Comparing methods with experiment: lattice constant a

### Ir3Si (I4/mcm)
| source | value | notes |
|---|---|---|
| r2SCAN meta-GGA | 5.244 Å | calculated |
| GGA-PBEsol | 5.221 Å | calculated |
| lab | 5.222 Å | U3Si type |
| lab | 5.22 Å | U3Si type |

### ReB4 (P63/mmc)
| source | value | notes |
|---|---|---|
| vdW-DF3-opt2 | 2.926 Å | calculated |
| r2SCAN meta-GGA | 2.927 Å | calculated |
| PBE0 | 2.912 Å | calculated |
| GGA-PBEsol | 2.915 Å | calculated |
| DFT-LDA | 2.896 Å | calculated |
| lab | 2.93 Å | hexagonal, puckered boron layers linked by B2 dumbbells, 300 K, synchrotron powder XRD |

### β-MoSi2 (P6422)
| source | value | notes |
|---|---|---|
| GGA-PBE | 4.618 Å | calculated |
| GGA-PBEsol | 4.58 Å | calculated |
| r2SCAN meta-GGA | 4.587 Å | calculated |
| lab | 4.642 Å | CrSi2 type (C40), high-temperature |
| lab | 4.605 Å | CrSi2 type (C40), high-temperature |
| lab | 4.59 Å | β, hexagonal |

### HgCoC4N4S4 (I-4)
| source | value | notes |
|---|---|---|
| r2SCAN meta-GGA | 11.1 Å | calculated |
| lab | 11.109 Å | X-ray diffraction |

### TaTe4 (P4/mcc)
| source | value | notes |
|---|---|---|
| r2SCAN meta-GGA | 6.618 Å | calculated |
| GGA-PBE | 6.636 Å | calculated |
| GGA-PBEsol | 6.489 Å | calculated |
| lab | 6.51 Å | powder X-ray diffraction |

### In3Se4 (R-3m)
| source | value | notes |
|---|---|---|
| r2SCAN+rVV10 | 4.003 Å | calculated |
| r2SCAN+D3(BJ) | 3.995 Å | calculated |
| rVV10 | 4.09 Å | calculated |
| lab | 3.964 Å | layered rhombohedral |

### KCo2In9 (P6/mmm)
| source | value | notes |
|---|---|---|
| GGA-PBE | 8.871 Å | calculated |
| GGA-PBEsol | 8.703 Å | calculated |
| r2SCAN meta-GGA | 8.759 Å | calculated |
| lab | 8.791 Å | 293 K, diffraction |

### PdSn2 (I41/acd)
| source | value | notes |
|---|---|---|
| PBE0 | 6.546 Å | calculated |
| GGA-PBE | 6.593 Å | calculated |
| rev-vdW-DF2 | 6.554 Å | calculated |
| HSE06 hybrid DFT | 6.5 Å | calculated |
| r2SCAN meta-GGA | 6.542 Å | calculated |
| lab | 6.49 Å | low-temperature, tI48 |
| lab | 6.491 Å | diffraction |
| lab | 6.492 Å | tetragonal, powder XRD |

### CaAl2Ge2 (P-3m1)
| source | value | notes |
|---|---|---|
| r2SCAN meta-GGA | 4.17 Å | calculated |
| GGA-PBE | 4.207 Å | calculated |
| GGA-PBEsol | 4.164 Å | calculated |
| lab | 4.176 Å | 293 K, diffraction |
| lab | 4.175 Å | powder, X-ray diffraction |

### zero-dimensional perovskite Cs4PbI6
| source | value | notes |
|---|---|---|
| GGA-PBE | 14.92 Å | calculated |
| lab | 14.528 Å | - |
| lab | 14.568 Å | trigonal zero-dimensional halide, powder, 298 K, hexagonal setting, synchrotron XRD |

### NiPS (P213)
| source | value | notes |
|---|---|---|
| GGA-PBE | 5.551 Å | calculated |
| lab | 5.544 Å | - |

### breathing pyrochlore CuInCr4S8
| source | value | notes |
|---|---|---|
| GGA-PBE | 10.12 Å | calculated |
| r2SCAN meta-GGA | 10.1 Å | calculated |
| GGA-PBEsol | 9.962 Å | calculated |
| lab | 10.06 Å | A-site ordered cubic spinel, 300 K, synchrotron powder XRD |

### NaYbS2 (R-3m)
| source | value | notes |
|---|---|---|
| PBE0 | 3.922 Å | calculated |
| DFT-LDA | 3.833 Å | calculated |
| GGA-PBEsol | 3.89 Å | calculated |
| GGA-PBE | 3.914 Å | calculated |
| HSE06 hybrid DFT | 3.923 Å | calculated |
| lab | 3.904 Å | tabulated as the in-plane octahedron edge |
| lab | 3.895 Å | rhombohedral alpha-NaFeO2 delafossite, hexagonal setting, X-ray diffraction |

### YMnSi (P4/nmm)
| source | value | notes |
|---|---|---|
| r2SCAN+D3(BJ) | 3.888 Å | calculated |
| r2SCAN meta-GGA | 3.904 Å | calculated |
| GGA-PBEsol | 3.878 Å | calculated |
| lab | 3.97 Å | powder |
| lab | 3.978 Å | powder X-ray diffraction |

### Ba3RhC3N3 (P63/m)
| source | value | notes |
|---|---|---|
| r2SCAN meta-GGA | 9.266 Å | calculated |
| lab | 9.233 Å | 293 K, synchrotron powder diffraction |

### K6InTe4Cl (P63mc)
| source | value | notes |
|---|---|---|
| r2SCAN meta-GGA | 11.38 Å | calculated |
| lab | 11.288 Å | 298 K, diffraction |